First-principles data

crystal & space group & theory & atomic volume at room temperature with phonon contributions (PBEsol) [Å³/atom] & lab value \\
\hline
BaTb$_2$MgO$_5$ & Immm, orthorhombic & PBEsol, at 300 K with vibrations & 13.87 & - \\
antiperovskite Nd$_3$AlN & - & PBEsol, at 300 K with vibrations & 24.28 & - \\
Ti2CS & P63/mmc & PBEsol, at 300 K with vibrations & 12.21 & volume = 12.49 Å³/atom (diffraction) \\
BaMg$_2$Au$_4$ & I4/mmm, tetragonal & PBEsol, at 300 K with vibrations & 21.35 & - \\
Zr4NbZn3 & Im-3m & PBEsol, at 300 K with vibrations & 18.47 & - \\
La$_3$TiSb$_5$ & P6$_3$/mcm, hexagonal & PBEsol, at 300 K with vibrations & 26.98 & - \\
LuFeB$_4$ & Cmmm, orthorhombic & PBEsol, at 300 K with vibrations & 8.93 & - \\
Re3As7 & Im-3m & PBEsol, at 300 K with vibrations & 16.85 & volume = 16.55 Å³/atom (diffraction) \\
LaYAu & Pnma & PBEsol, at 300 K with vibrations & 27.69 & - \\
L10 TaIr & - & PBEsol, at 300 K with vibrations & 15.72 & TaIr (Pmma): volume = 15.47 Å³/atom (diffraction) \\
ScNi$_4$H$_4$ & I4/m, tetragonal & PBEsol, at 300 K with vibrations & 7.76 & - \\
ThAu$_2$Al$_2$ & I4/mmm, tetragonal & PBEsol, at 300 K with vibrations & 20.20 & - \\
La$_3$Th & Pm-3m, cubic & PBEsol, at 300 K with vibrations & 32.49 & - \\
NaDyPb$_2$ & P4/mmm, tetragonal & PBEsol, at 300 K with vibrations & 28.03 & - \\
LaRe$_2$Si$_2$ & Imma, orthorhombic & PBEsol, at 300 K with vibrations & 18.24 & volume = 18.08 Å³/atom (diffraction) \\
YbAgAs & P-62m, hexagonal & PBEsol, at 300 K with vibrations & 20.34 & - \\
Ga4AlGeSb4 & I-4 & PBEsol, at 300 K with vibrations & 27.60 & - \\
Mg$_5$Ni$_2$Ge & I4/mcm, tetragonal & PBEsol, at 300 K with vibrations & 17.85 & - \\
LaRhGeSi & Cmcm, orthorhombic & PBEsol, at 300 K with vibrations & 19.60 & - \\
La$_3$MgBi$_5$ & P6$_3$/mcm, hexagonal & PBEsol, at 300 K with vibrations & 29.99 & - \\
PdP$_4$ & P2$_1$/c, monoclinic & PBEsol, at 300 K with vibrations & 16.52 & - \\
NbNi$_4$Ga$_4$ & P6$_3$/mmc, hexagonal & PBEsol, at 300 K with vibrations & 13.60 & - \\
cubic K$_2$Sn$_2$O$_3$ & - & PBEsol, at 300 K with vibrations & 21.23 & K2Sn2O3 (R-3m): volume = 21.28 Å³/atom (diffraction) \\
KTh$_2$Te$_6$ & Amm2, orthorhombic & PBEsol, at 300 K with vibrations & 35.50 & - \\